First-principles data

| formula | symmetry | system | measured | method | result |
|---|---|---|---|---|---|
| sulvanite copper niobium sulfide | - | +2% uniaxial strain along [001] | - | DFT (PBEsol) | D_calc 4.196 g/cm^3; mean nearest-neighbour distance 2.320 Å; minimum first-shell distance around S 2.305 Å; distance from S to its farthest first-shell neighbor 2.353 Å; strain averaged over the two transverse directions -0.236 % |
| ordered Ga0.5Al1.5Se3 | No. 8 | - | - | r2SCAN meta-GGA | D_calc 4.661 g/cm^3; mean nearest-neighbour distance 2.429 Å; lattice constant a 16.25 Å; cell length b 3.805 Å; c-axis length 7.381 Å; ∠(a, c) of the conventional cell 102.8 deg |
| PbSiC2 | No. 160 | - | - | DFT (PBE) | D_calc 7.490 g/cm^3; mean nearest-neighbour distance 1.983 Å; lattice constant a 3.419 Å; c-axis length 17.04 Å; ⟨d⟩ from the Pb site to its 4 NNs 2.230 Å |
| Ti3Sn | No. 221 | - | Ti3Sn (P63/mmc): density 6 g/cm³ | DFT (PBE) | D_calc 6.034 g/cm^3; mean nearest-neighbour distance 2.944 Å; lattice constant a 4.164 Å; ⟨d⟩ from the Ti site to its 12 NNs 2.944 Å |
| Rb2WCl6 | Fm-3m | - | a = 10.02 Å (synchrotron powder X-ray diffraction) | DFT (PBE) | D_calc 3.528 g/cm^3; mean nearest-neighbour distance 2.660 Å; lattice constant a 10.22 Å; ⟨d⟩ from the Rb site to its 12 NNs 3.618 Å |
| ZrMoSe2Te2 | No. 156 | - | - | PBE+D3(BJ) | D_calc 6.934 g/cm^3; mean nearest-neighbour distance 2.678 Å; lattice constant a 3.528 Å; c-axis length 13.34 Å; ⟨d⟩ from the Zr site to its 6 NNs 2.777 Å |
| zinc-blende BeSe | F-43m | +2% uniaxial strain along [110] | unstrained BeSe (sphalerite, F-43m): density 4.315 g/cm³ | DFT (PBEsol) | D_calc 4.269 g/cm^3; mean nearest-neighbour distance 2.224 Å; minimum first-shell distance around Be 2.224 Å; distance from Be to its farthest first-shell neighbor 2.240 Å; strain averaged over the two transverse directions -0.429 % |
| TiRh3 | No. 221 | - | density 10.51 g/cm³, a = 3.815 Å (77.5 to 80 at% Rh, annealed 600 to 1630 C) | DFT (PBEsol) | D_calc 10.78 g/cm^3; mean nearest-neighbour distance 2.688 Å; lattice constant a 3.801 Å; ⟨d⟩ from the Rh site to its 12 NNs 2.688 Å |
| HgCd3S3Se | P3m1 | - | - | DFT (PBEsol) | D_calc 5.732 g/cm^3; mean nearest-neighbour distance 2.545 Å; lattice constant a 4.182 Å; c-axis length 13.63 Å; ⟨d⟩ from the Cd site to its 4 NNs 2.563 Å |
| Li3TaSe2Te2 | No. 216 | - | - | DFT (PBEsol) | D_calc 3.925 g/cm^3; mean nearest-neighbour distance 2.543 Å; lattice constant a 12.77 Å |
| Ge3HfTi2O9 | No. 123 | - | - | DFT (PBE) | D_calc 5.654 g/cm^3; mean nearest-neighbour distance 2.099 Å; lattice constant a 3.981 Å; c-axis length 11.79 Å; ⟨d⟩ from the Ge site to its 12 NNs 2.805 Å |
| GaAl4As4Bi | No. 160 | - | - | DFT (PBEsol) | D_calc 4.671 g/cm^3; mean nearest-neighbour distance 2.478 Å; lattice constant a 4.095 Å; c-axis length 50.42 Å; ⟨d⟩ from the Bi site to its 4 NNs 2.653 Å |
| K2NbBiO6 | No. 225 | - | - | DFT (PBEsol) | D_calc 5.832 g/cm^3; mean nearest-neighbour distance 2.169 Å; lattice constant a 8.154 Å; ⟨d⟩ from the K site to its 3 NNs 2.883 Å |
| TaNbC | No. 156 | P3m1 order with 17% unlike pairs | - | r2SCAN meta-GGA | D_calc 11.33 g/cm^3; mean nearest-neighbour distance 2.194 Å; lattice constant a 3.123 Å; c-axis length 14.88 Å |
| GeBiSb3S7 | No. 156 | - | - | rev-vdW-DF2 | D_calc 5.038 g/cm^3; mean nearest-neighbour distance 2.719 Å; lattice constant a 3.922 Å; c-axis length 21.56 Å; average distance from the S site to the atoms in its nearest-neighbour shell 2.790 Å |
| ordered Zr0.4Ti0.6N | No. 71 | - | - | DFT (PBEsol) | D_calc 6.344 g/cm^3; mean nearest-neighbour distance 2.139 Å; lattice constant a 3.072 Å; cell length b 4.383 Å; c-axis length 15.40 Å; ⟨d⟩ from the Zr site to its 6 NNs 2.227 Å |